Calculated properties

formula  symmetry  measured  theory  remark  volume per atom [Å³ per atom]
Pb₂Si₂GeC₃  Fmm2, orthorhombic  -  PET-OMat-S (machine-learned potential)  doubtful: it relaxed to a cell whose proportions differ from the given one's by over 8%  17.6
Sn₂InAu  P4/mmm, tetragonal  -  PET-OMat-S (machine-learned potential)  -  25.1
TiHfN  Pmn2₁, orthorhombic  -  DFT (PBE)  -  14.0
MoTiHfN₃  Pm, monoclinic  -  DFT (PBE)  -  10.6
TaBaO₃  Pm3̄m, cubic  -  DFT-LDA  -  13.2
MoWGeSi₃  P4mm, tetragonal  -  DFT (PBEsol)  -  13.7
Ti2ZrCN2  I4mm  -  r2SCAN meta-GGA  -  10.7
W2MoGe2Si4  Imm2  -  PET-OMAD-S (machine-learned potential)  -  13.8
1T-SnSe₂  -  volume = 25.64 Å³/atom (diffraction)  r2SCAN+D3(BJ)  -  26.3
V₂Cd₂O₇  C2/m, monoclinic  V2Cd2O7 (P-1): volume = 12.79 Å³/atom (296 K, diffraction)  MACE-MPA-0 (machine-learned potential)  -  15.0
InGaN2  R3m  -  MACE-MPA-0+D3(BJ) (machine-learned potential)  -  13.5
Cr₂W₂PN₃  P3m1, trigonal  -  PET-OMat-S (machine-learned potential)  -  10.3
Hf₂GeSiO₈  Imm2, orthorhombic  -  DFT (PBEsol)  -  10.6
PtNi  P6̄m2, hexagonal  -  DFT (PBEsol)  -  13.1
Sn₂Si₅C  P4̄2m, tetragonal  -  PET-OMat-S (machine-learned potential)  -  20.5
rhombohedral perovskite TiBaO₃  -  volume = 12.84 Å³/atom (diffraction)  rigid-ion Morse (force field)  doubtful  12.8
Al₂CdO₄  Cmcm, orthorhombic  -  SevenNet-0 (machine-learned potential)  -  9.8
TaKO₃  Pm3̄m, cubic  volume = 12.69 Å³/atom (298 K, diffraction)  SevenNet-0+D3(BJ) (machine-learned potential)  -  12.9
ZrPd₁₂Ge₂Si₃  P6̄, hexagonal  -  PET-OMAD-S (machine-learned potential)  -  14.5
In2YScN4  P3m1  -  PET-OMat-S (machine-learned potential)  -  16.2
Al₂YInN₄  P3m1, trigonal  -  DFT (PBE)  -  13.8
InOBr  Pmmn  -  rev-vdW-DF2  -  22.1
PtBi2  I4/mmm  PtBi2 (Pa-3): volume = 25.08 Å³/atom (diffraction)  DFT (PBEsol)  -  24.3
Hf₃As₂S₃  P6̄2m, hexagonal  -  revPBE  -  21.1
Al₄NiCoFe₂  P4/mmm, tetragonal  -  r2SCAN meta-GGA  -  11.4
ZnMgSSe  P3m1, trigonal  -  PET-OMat-S (machine-learned potential)  -  23.4
Si₃C₂Ge  C222₁, orthorhombic  -  DFT (PBE)  -  13.6
ZrHfO₄  P2₁/m, monoclinic  -  DFT (PBEsol)  -  10.9
Cd₃Br₄Cl₂  P1̄, triclinic  -  r2SCAN+D3(BJ)  -  27.7
TaTiSi₄  F222, orthorhombic  -  SevenNet-l3i5 (machine-learned potential)  -  14.5
CdNa₆Br₈  Fm3̄m, cubic  -  SevenNet-l3i5+D3(BJ) (machine-learned potential)  -  27.1
Ga₂AsSb  P3m1, trigonal  -  PET-OMat-S (machine-learned potential)  -  26.9